| Compound | Symmetry | System | Theory | Remark | Result | expt. |
|---|---|---|---|---|---|---|
| wurtzite copper(I) chloride | - | under uniaxial strain of +1.6% in the [11̄00] direction | revPBE | - | hole effective mass mh* harmonically averaged over directions 1.350 mₑ; elastic strain energy 0.399 meV per atom; uniaxial stress (+ tensile, − compressive) 0.380 GPa | unstrained CuCl (F-43m): hole mass 2 m_e |
| Ge2 O8 Si1 Sn1 | C2/m | C2/m-ordered, unlike-pair fraction 33% | MACE-MPA-0 (machine-learned potential) | - | polycrystalline transverse sound velocity 4.615 km/s; Debye temperature (elastic) 708.0 K | - |
| Al1 As1 Ga1 Sb1 | R3m | (0001) in-plane biaxial strain of -0.8% | PBE | - | softest optical mode frequency at q = 0 (negative if unstable) 55.59 cm-1 | - |
| Ca1 Mn2 Sb2 | P3̄m1 | P = 4 GPa | PBE | - | largest local magnetic moment (spin contribution) 3.672 μB | Ca1 Mn2 Sb2 (trigonal CaAl2Si2-type, P-3m1) at ambient pressure: ordered moment 2.8 μB (for Mn, neutron diffraction) |
| Ge3 H1 Sr5 | I4/mcm | same cell size and shape as Ca₅Ge₃H | PBE | doubtful | D(E) averaged from about 0.4 eV below to about 0.4 eV above EF 0.458 states/eV per atom | - |
| W7Mo | P-4m2 | - | PBEsol | doubtful | D(E) averaged from about 0.2 eV below to about 0.2 eV above EF 0.396 states/eV per atom | - |
| Ga4Al2P5Sb | Cm | - | vdW-DF-C09 | - | computed minimum vertical band gap 0.662 eV | - |
| Br3 Ge2 I3 Rb2 | Cm | - | PBE+D3(BJ) | - | CBM effective mass 0.11 mₑ | - |
| Hf1 O2 Pb1 S1 | P4/mmm | P = 12 GPa | PBE | - | average volume per atom 16.2 Å³ per atom | - |
| LuYAl2O6 | P4/mmm | at 6 GPa | LAK | - | CBM effective mass 0.47 mₑ | - |
| B1 In2 N6 Sc3 | P3m1 | - | PET-OMAD-S (machine-learned potential) | without LO-TO splitting | top zone-centre optical mode 670 cm-1 | - |
| tin diselenide | - | two-dimensional crystal | r2SCAN | - | E_vac − E_CBM 5.31 eV | - |
| germanium disulfide | Ibam | same cell size and shape as SiS₂ | r2SCAN+rVV10 | - | computed band gap Eg 2.02 eV | unstrained GeS2 (amorphous): optical gap 3.15 eV |
| B7 Ga1 N8 | Imm2 | P = 0.5 GPa | rev-vdW-DF2 | - | hole effective mass mh* harmonically averaged over directions 0.805 mₑ | - |
| Co1 Ge2 Ir1 | P2₁ | - | PBE | - | B0 107 GPa | - |
| calcium stannate | R3̄ | under uniaxial strain of +0.5% in the [0001] direction | PBEsol | - | cell parameter a 5.506 Å; c-axis lattice parameter 15.33 Å; mass density 5.120 g/cm3; mean nearest-neighbor separation 2.108 Å; shortest O–neighbor distance in the first coordination shell 2.064 Å; longest O–X distance (X = first-shell neighbor) 2.452 Å | unstrained CaSnO3 (R-3): a = 5.487, c = 15.287 Å (diffraction); unstrained CaSnO3 (perovskite type, Pnma): density 5.572 g/cm³ (X-ray cell volume) |
| Ge6 Si5 Ta1 | P4̄m2 | - | PET-OMAD-S (machine-learned potential) | without LO-TO splitting | top zone-centre optical mode 399 cm-1 | - |
| C1 Hf4 S5 Zr2 | Cm | - | PBE | - | average volume per atom 16.9 Å³ per atom | - |
| beta-quartz silica | - | - | HSE06@PBE | - | computed minimum vertical band gap 7.729 eV | SiO2 (P42/mnm): optical gap 8.75 eV (single crystal, 290 K, optical absorption threshold) |
| bismuth scandate | P4mm | P = 8 GPa | PBEsol | - | average volume per atom 13.1 Å³ per atom | BiScO3 (C2) at ambient pressure: volume 13.73 Å³/atom (diffraction) |
| ilmenite-type ZnSnO3 | R-3 | - | r2SCAN | - | enthalpy of formation -1.72 eV per atom | - |
| ordered Hf₀.₇₅Zr₀.₂₅O₂ | Amm2 | under uniaxial strain of +1% in the [001] direction | PBEsol | - | elastic strain energy 0.907 meV per atom; uniaxial stress (+ tensile, − compressive) 2.982 GPa | - |
| Hf1 S3 Se7 Ti4 | P3m1 | (0001) in-plane biaxial strain of -1.2% | r2SCAN+D3(BJ) | - | strain perpendicular to the (0001) plane 0.636 % | - |
| Ag1 As1 Cl1 In1 | R3m | - | MACE-MPA-0 (machine-learned potential) | - | Hill shear modulus 11.08 GPa; polycrystalline Young's modulus (Hill) 30.12 GPa; c11 55.27 GPa; c12 25.86 GPa; c13 23.90 GPa; c33 63.87 GPa | - |